Computed values

triclinic silver gold cadmium oxide Ag3AuCd2O8 (P-1, No. 2) | HSE06 | theoretical VBM–CBM gap: 2.20 eV
phenanthrene (C14H10), under 3 GPa | N12-SX | theoretical VBM–CBM gap: 3.36 eV
trigonal RhC6N6H3 (P-31m, No. 162), -2.4% biaxial strain parallel to (0001) | HSE06 | theoretical VBM–CBM gap: 7.11 eV
LiGaSe2 (P-4m2) | PBEsol+D3(BJ) | theoretical VBM–CBM gap: 1.41 eV; vs lab value: LiGaSe2 (Pna21): band gap = 3.66 eV (at 80 K, from the optical absorption edge, on a single crystal)
cubic silver thallium vanadium fluoride AgTlVF6 (F-43m, No. 216), (111) plane strained biaxially by -4.5%, remaining dimensions unchanged | r2SCAN | theoretical VBM–CBM gap: 0.00 eV
monoclinic K2CAs2 (C2/m, No. 12) | DD-r2SCANH | theoretical VBM–CBM gap: 2.82 eV
TiC (P63/mmc), at 4 GPa | HSE06 | theoretical VBM–CBM gap: 0.00 eV
trigonal tin platinum telluride SnPt3Te8 (P-3m1, No. 164) | SG4 | theoretical VBM–CBM gap: 0.00 eV
rhombohedral Cs-Li-In-Bi compound CsLiInBi (R3m, No. 160) | HSE06 | theoretical VBM–CBM gap: 0.58 eV
monoclinic Y6AsBi3Sb2 (C2, No. 5), +1.5% uniaxial strain parallel to [100] | TASK | theoretical VBM–CBM gap: 0.00 eV
rhombohedral Sc-Ag-Au-Al compound Sc4Ag2AuAl (R-3m, No. 166) | HSE06 | theoretical VBM–CBM gap: 0.00 eV
MoCrPt6 (P4/mmm) | PBEsol+DMFT | theoretical VBM–CBM gap: 0.00 eV
RuO4 (C2/c), +2% biaxial strain in the (001) plane, other dimensions held | rev-vdW-DF2 | theoretical VBM–CBM gap: 2.38 eV
Cd2Sn2STe3 (Pmmm) | AM05 | theoretical VBM–CBM gap: 0.00 eV
cubic magnesium titanium carbide MgTi3C (Pm-3m, No. 221) | MS-PBEl | theoretical VBM–CBM gap: 0.00 eV
Cs2TaOBr5 (I4mm), at 1.5 GPa | r2SCAN | theoretical VBM–CBM gap: 2.15 eV
double perovskite Ca2LaTaO6 | HSEsol | theoretical VBM–CBM gap: 5.32 eV
cubic zinc titanium fluoride ZnTiF6 (Fm-3m, No. 225) | HSE06 | theoretical VBM–CBM gap: 6.75 eV
monoclinic yttrium bismuth copper telluride YBiCu2Te4 (P2/m, No. 10) | SCAN0 | theoretical VBM–CBM gap: 2.57 eV
Ge4RuP4 (P1) | HSE06 | theoretical VBM–CBM gap: 1.97 eV
GeIn4STe6 (P-3m1) | r2SCAN+rVV10 | theoretical VBM–CBM gap: 0.00 eV
tetragonal Ag-Pd-Cd compound AgPd5Cd2 (I4/mmm, No. 139) | WC | theoretical VBM–CBM gap: 0.00 eV
tetragonal titanium ruthenium nickel silicide Ti2RuNi2Si5 (P4/mmm, No. 123) | HSE06 | theoretical VBM–CBM gap: 0.00 eV
monoclinic Cu4MnTe3Se (Cm, No. 8) | HSE06 | theoretical VBM–CBM gap: 0.00 eV
BaSrZrTiO6 (P4mm) | HSE06 | theoretical VBM–CBM gap: 3.30 eV
tetragonal In4GeP2Te (I-42m, No. 121) | HSE06 | theoretical VBM–CBM gap: 0.58 eV
C3Br6 (P-1) | sX-LDA | theoretical VBM–CBM gap: 2.93 eV
monoclinic BiSbTe3 (C2/m, No. 12) | HSE06+D3 | theoretical VBM–CBM gap: 0.55 eV
TaTe2 (Fmm2) | HSE12 | theoretical VBM–CBM gap: 0.00 eV; vs lab value: TaTe2 (C2/m): band gap = 0 eV (metallic, no gap)
wurtzite GaAs (P63mc), -3% biaxial strain in the (11-20) plane | TASK | theoretical VBM–CBM gap: 1.22 eV; vs lab value: unstrained GaAs (F-43m): band gap = 1.4 eV (300 K)
SrSnZr2O6 (R3) | PBEsol | theoretical VBM–CBM gap: 2.81 eV
orthorhombic bismuth niobium oxide BiNbO4 (Cmc2_1, No. 36), (001) plane strained biaxially by +1.5%, remaining dimensions unchanged | HSE06 | theoretical VBM–CBM gap: 3.67 eV; vs lab value: BiNbO4 (Pnna): optical gap = 3.08 eV (at an unstated temperature, by diffuse reflectance, on a polycrystal)